{"formula": "Ta3GaO9", "sg": "Pmc21", "case": "(110) surface", "xc": "r²SCAN", "surface energy per unit area [J m-2]": 0.9}
{"formula": "KRbTe", "sg": "P4/nmm", "xc": "strained cells' levels (r2SCAN, without spin-orbit coupling)", "hole deformation potential Ξ_h [eV]": 2.2}
{"formula": "Sr2P2S6", "sg": "P21/c", "xc": "r2SCANh", "calculated E_g (direct) [eV]": 4.25, "density [g/cm3]": 2.95, "decomposition energy ΔE_d (compound minus competing phases) [meV/atom]": -63}
{"formula": "CsCl-type ZnZr", "xc": "r²SCAN", "E_f [eV per atom]": -0.3}
{"formula": "GaNbO4", "sg": "C2/m", "xc": "r²SCAN", "density [g/cm3]": 5.04, "decomposition energy ΔE_d (compound minus competing phases) [meV/atom]": -11, "cohesive energy of the solid [eV per atom]": 6.00}
{"formula": "CsBSe3", "sg": "P21/c", "xc": "an optimally tuned hybrid with spin-orbit coupling", "calculated bandgap energy [eV]": 3.5}
{"formula": "ordered MgTe0.25S0.75", "sg": "R3m", "xc": "DD-r2SCANH with spin-orbit coupling", "energy by which the lowest direct gap exceeds the band gap with the DD-r2SCANH functional [eV]": 0.00}
{"formula": "SnHgK2Te4", "sg": "I-42m", "xc": "r²SCAN", "compression modulus [GPa]": 18}
{"formula": "Nb5Ge", "sg": "Cmmm", "xc": "r²SCAN", "r2SCAN pairing gap variation over the Fermi surface, with spin-orbit correction if any [%]": 43, "intrinsic London penetration depth from r²SCAN, with any correction for spin-orbit coupling [nm]": 66, "clean-limit coherence length (r2SCAN, with any SOC correction) [nm]": 151, "λ × mean-squared phonon energy from r2SCAN (SOC correction included, if any) [meV²]": 202, "logarithmic average phonon frequency ω_log in r2SCAN, including any spin-orbit correction [meV]": 16.3}
{"formula": "NiAs-type palladium monotelluride", "xc": "GGA-PBEsol", "average volume per atom [Å^3/atom]": 21, "measured": "volume = 21.17 Å³/atom (diffraction)"}
{"formula": "GaInBeSe4", "sg": "I-4", "xc": "r2SCAN+rVV10", "E_f [eV per atom]": -0.8}
{"formula": "orthorhombic SRO", "xc": "r2SCAN, with independent particles", "extinction coefficient k of the film at 248 nm": 0.75, "n (film, λ = 248 nm)": 2.04}